r2SCAN run on Fe12Sn3Sb (space group P-6m2) finished: maximum local magnetic moment = 2.79 μ_B, Js = 1.64 T, spin polarization ratio at the Fermi energy (absolute value) = 39 %, E(lowest non-FM order) − E(FM) = 50 meV per magnetic atom
r2SCAN run on CoZnGa3 (space group R-3m) finished: maximum local magnetic moment = 0.77 μ_B, Js = 0.13 T, spin polarization ratio at the Fermi energy (absolute value) = 12 %, E(lowest non-FM order) − E(FM) = 31 meV per magnetic atom
r2SCAN run on Rb2AgRuBr6 (space group P-3m1) finished: maximum local magnetic moment = 0.77 μ_B, Js = 0.00 T, E(lowest non-FM order) − E(FM) = -2 meV per magnetic atom
r2SCAN run on LiV3O6 (space group P-1) finished: maximum local magnetic moment = 1.29 μ_B, Js = 0.50 T, spin polarization ratio at the Fermi energy (absolute value) = 100 %, E(lowest non-FM order) − E(FM) = 11.5 meV per magnetic atom
r2SCAN run on Mn3FeGaSe6 (space group P63) finished: maximum local magnetic moment = 4.20 μ_B, Js = 0.00 T, E(lowest non-FM order) − E(FM) = -186.5 meV per magnetic atom
PBE+U run on CsCoO2 (space group P212121) finished: maximum local magnetic moment = 2.55 μ_B, Js = 0.00 T, E(lowest non-FM order) − E(FM) = -311 meV per magnetic atom [experiment: CsCoO2 (Cmce): ordered moment 2.628 μB (for Co, 300 K, neutron powder diffraction)]
r2SCAN run on CsNp2O7 (space group Pc) finished: maximum local magnetic moment = 0.95 μ_B, Js = 0.00 T, E(lowest non-FM order) − E(FM) = -10 meV per magnetic atom
r2SCAN run on Ca2Co4GaP3 (space group P4mm) finished: maximum local magnetic moment = 0.70 μ_B, Js = 0.11 T, spin polarization ratio at the Fermi energy (absolute value) = 17 %, E(lowest non-FM order) − E(FM) = 0.7 meV per magnetic atom
r2SCAN run on Li2Ni3O6 (space group C2/m) finished: maximum local magnetic moment = 1.58 μ_B, Js = 0.00 T, E(lowest non-FM order) − E(FM) = -7 meV per magnetic atom
r2SCAN run on KFeHgAs (space group P4/nmm) finished: maximum local magnetic moment = 3.02 μ_B, Js = 0.00 T, spin polarization ratio at the Fermi energy (absolute value) = 0.0 %, E(lowest non-FM order) − E(FM) = -279 meV per magnetic atom
r2SCAN run on Mo2CrB2H (space group P4/mbm) finished: maximum local magnetic moment = 1.49 μ_B, Js = 0.00 T, spin polarization ratio at the Fermi energy (absolute value) = 0.0 %, E(lowest non-FM order) − E(FM) = -3 meV per magnetic atom
r2SCAN run on Sr2MnSbO6 (space group Fm-3m) finished: maximum local magnetic moment = 3.34 μ_B, Js = 0.38 T, spin polarization ratio at the Fermi energy (absolute value) = 100 %, E(lowest non-FM order) − E(FM) = 28 meV per magnetic atom
r²SCAN+U run on OsV2O6 (space group P42/mnm) finished: maximum local magnetic moment = 1.20 μ_B, Js = 0.00 T, spin polarization ratio at the Fermi energy (absolute value) = 0.0 %, E(lowest non-FM order) − E(FM) = -12.5 meV per magnetic atom
r²SCAN+U run on KFe2OF5 (space group Immm) finished: maximum local magnetic moment = 3.82 μ_B, Js = 0.00 T, E(lowest non-FM order) − E(FM) = -241 meV per magnetic atom
r2SCAN run on Heusler Co2ZrSn (space group Fm-3m) finished: maximum local magnetic moment = 1.25 μ_B, Js = 0.38 T, spin polarization ratio at the Fermi energy (absolute value) = 100 %, E(lowest non-FM order) − E(FM) = 119 meV per magnetic atom [experiment: saturation moment per atom 0.4525 μB]
r²SCAN+rVV10 run on CsFeS2 (space group Immm) finished: maximum local magnetic moment = 3.24 μ_B, Js = 0.00 T
r²SCAN+U run on Cr2VO6 (space group P21/c) finished: maximum local magnetic moment = 2.19 μ_B, Js = 0.66 T, spin polarization ratio at the Fermi energy (absolute value) = 100 %, E(lowest non-FM order) − E(FM) = 7 meV per magnetic atom
r²SCAN+U run on Zn3MnO4 (space group Pmn21) (remark: the magnetic order is undecided) finished: maximum local magnetic moment = 4.06 μ_B, Js = 0.60 T, E(lowest non-FM order) − E(FM) = 0.0 meV per magnetic atom
r²SCAN+U run on CsMoBr3 (space group C2/c) finished: maximum local magnetic moment = 2.97 μ_B, Js = 0.00 T, E(lowest non-FM order) − E(FM) = -49 meV per magnetic atom
r²SCAN+rVV10 run on Cs2OsF6 (space group P-3m1) (remark: the magnetic order is undecided) finished: maximum local magnetic moment = 1.00 μ_B, Js = 0.00 T
r2SCAN run on NpAu2Si2 (space group I4/mmm) finished: maximum local magnetic moment = 3.84 μ_B, spin polarization ratio at the Fermi energy (absolute value) = 0.0 %
r²SCAN+rVV10 run on MgCrSb (space group P4/nmm) finished: maximum local magnetic moment = 3.59 μ_B, Js = 0.00 T, spin polarization ratio at the Fermi energy (absolute value) = 0.0 %, E(lowest non-FM order) − E(FM) = -329.9 meV per magnetic atom
r2SCAN run on NaEuGaS3 (space group C2/m) (remark: the magnetic order is undecided) finished: maximum local magnetic moment = 6.83 μ_B, Js = 0.57 T, E(lowest non-FM order) − E(FM) = 1 meV per magnetic atom
r2SCAN run on Co3Al2Si2 (space group Cmmm) finished: maximum local magnetic moment = 0.30 μ_B, spin polarization ratio at the Fermi energy (absolute value) = 0.0 %, E(lowest non-FM order) − E(FM) = 5 meV per magnetic atom